PET-OMAD-S (machine-learned potential) predicts that hexagonal ReBaO₃ (P6₃mc) (-2% (0001) biaxial strain) has an atomic volume of 15 Å³/atom.
DFT (PBE) predicts that zinc-blende BP (F-43m) (-3% uniaxial strain along [110], other dimensions held) (remark: without LO-TO splitting) has an ω_max(Γ) of 839 cm^-1. In the lab, unstrained BP (zinc blende, F-43m) shows a highest zone-centre phonon of 794 cm⁻¹ (300 K, Raman scattering).
revPBE gives rhombohedral PbSnGe₂ (R3m) (uniaxially strained by +0.5% along [0001]) a DOS within ~0.2 eV of EF of 0.112 states/eV per atom.
DFT (PBE) gives PtPdNi2Ge4 (Pm) a formation energy from the elements of -0.3 eV/atom.
SevenNet-l3i5 (machine-learned potential) predicts that rhombohedral GaBiO₃ (R-3c) has a formation energy from the elements of -1.5 eV/atom.
DFT (r2SCAN) gives Ag3Ga4 (Amm2) a formation energy from the elements of 0.1 eV/atom.
DFT (PBEsol) gives MoRuSi (F-43m) a polarization-averaged intraband plasma energy of 1.822 eV, a direction-averaged resistivity scaling figure of merit (ρ0λ) of 70.71 10⁻¹⁶ Ω m², a shear modulus (VRH average) of 80.58 GPa, an E_VRH of 216.4 GPa, a stiffness matrix element C11 of 307.1 GPa and a stiffness matrix element C12 of 190.4 GPa.
revPBE+D3(BJ) gives cubic ZnLi₃ (Fm-3m) a stiffness matrix element C44 of 26.53 GPa and a νH of 0.335.
DFT (PBEsol) predicts that Ga5AlN6 (P3m1) has a me* of 0.20 m0.
DFT (PBEsol) gives 14H-carborundum an atomic volume of 10 Å³/atom. Experiment gives SiC (P3m1) a volume of 10.35 Å³/atom (diffraction).
DFT (PBE) gives trigonal GaInN₂ (P3m1) a calculated band gap of 0.2 eV. Experimentally, In0.5Ga0.5N (alloy, wurtzite, P63mc) has a band gap of 1.75 eV (film, 295 K, optical absorption).
DFT (PBEsol) predicts that tetragonal ZnCa₂N₂ (I4/mmm) has a stiffness matrix element C33 of 238.4 GPa, a stiffness matrix element C44 of 28.95 GPa, a νH of 0.268, a longitudinal wave velocity of the polycrystalline aggregate of 6.434 km/s, a transverse acoustic velocity vT in polycrystalline form of 3.622 km/s and an elastic Debye temperature θD of 479.0 K.